First-principles data

Task: estimate the DFT-LDA result for IrAl2 in Immm.
Answer: near-Fermi-level density of states (DOS, window half-width ≈ 0.2 eV) 0.185 states/eV per atom and mean Fermi velocity ⟨vF⟩ 7.709 10⁵ m/s

Q: What does DFT-LDA give for FeGa in Cmcm (remark: not the ground state; doubtful: it includes the strain energy of another functional's geometry)?
A: The E_f is 0.01 eV atom⁻¹.

Task: estimate the PET-OMAD-S+D3(BJ) (machine-learned potential) result for CdCN2 in I-42d ((100) plane strained biaxially by -0.75%).
Answer: mean atomic volume 15.9 Å³ per atom
As measured, unstrained CdCN2 (R-3m) has a volume of 13.10 Å³/atom (diffraction).

Q: What does DFT-LDA give for Sr2Ag3In in Cm (at 2 GPa)?
A: The near-Fermi-level density of states (DOS, window half-width ≈ 0.2 eV) is 0.588 states/eV per atom.

Q: What does SevenNet-0+D3(BJ) (machine-learned potential) give for SnPtS4 in P-3m1 (under 1 GPa)?
A: The mean atomic volume is 19.3 Å³ per atom.

Q: What does r²SCAN give for BeZnSe2 in P-4m2?
A: The average electronic part of the relative permittivity is 5.966, the n_avg (long-wavelength limit, mean over directions) is 2.443 and the ne − no is 0.024.

Task: estimate the PET-OMat-S (machine-learned potential) result for ZnPd2Si2 in C2/m.
Answer: highest phonon frequency at q = 0 for the cell used in the calculation 392.6 cm⁻¹

Q: What does GGA-PBEsol give for Ti4AgZn in P4/mmm (remark: without LO-TO splitting)?
A: The ω_max(Γ) is 289 cm⁻¹.

Task: estimate the EV93 result for Ca4Pt2FeNiN2 in I4/mmm ((001) plane strained biaxially by +1.6%).
Answer: magnetic moment per atom 0.19 μB per atom

Q: What does HSE give for Zr4Pd4Li3Ag in Imm2?
A: The E_f is -0.43 eV atom⁻¹.

Q: What does MVS give for MgCd2Hg2Te5 in R3m (+2% biaxial strain in the (0001) plane, other dimensions held)?
A: The calculated smallest direct gap is 1.525 eV.

Q: What does GGA-PBEsol give for HfZr2NbN4 in Pmm2 (remark: without LO-TO splitting)?
A: The ω_max(Γ) is 660 cm⁻¹.